Task: estimate the DFT (PBEsol) result for ScAl3N4 in P3m1.
Answer: atomic volume 11.4 Å³ per atom

When Al (Fm-3m) is measured, the volume is 16.60 Å³/atom (diffraction).
Task: estimate the DFT (r2SCAN) result for hcp aluminium in P6_3/mmc.
Answer: atomic volume 16.0 Å³ per atom